Measurements on MnTe (P63/mmc) find a = 4.132, c = 6.712 Å (NiAs type). Measurements on MnTe (hexagonal, P63/mmc) find a density of 6.2 g/cm³. We ran GGA-PBEsol on MnTe (manganese telluride) (space group P63/mmc) and found that its cell length a is 3.971 Å, its ρ is 7.172 g cm⁻³, its ⟨d_NN⟩ is 2.766 Å and its minimum distance from Mn to its nearest neighbors is 2.766 Å.

When ScBi2FeO6 (space group R3) (+2.25% biaxial strain in the (0001) plane) is calculated with GGA-PBEsol (remark: not the ground state), the cell length a is 5.768 Å, the c lattice constant is 13.84 Å, the ρ is 7.683 g cm⁻³, the ⟨d_NN⟩ is 2.067 Å, the minimum distance from O to its nearest neighbors is 1.968 Å and the distance from oxygen to the furthest atom in its first coordination sphere is 2.565 Å.

We ran GGA-PBE on ZrTi3VN5 (space group I4mm) and found that its cell length a is 3.053 Å, its c lattice constant is 21.57 Å, its ρ is 5.880 g cm⁻³ and its ⟨d_NN⟩ is 2.085 Å.

Experimentally, AuO2F6 (P-1) has a = 4.933, b = 4.973, c = 5.006 Å (diffraction, on the paper's own axes). We ran r2SCAN+D3(BJ) on AuO2F6 (space group P-1) (at 1.5 GPa) and found that its cell length a is 4.655 Å, its b-axis lattice constant is 4.852 Å, its c lattice constant is 4.969 Å, its ρ is 5.322 g cm⁻³, its ⟨d_NN⟩ is 1.749 Å and its minimum distance from O to its nearest neighbors is 1.164 Å.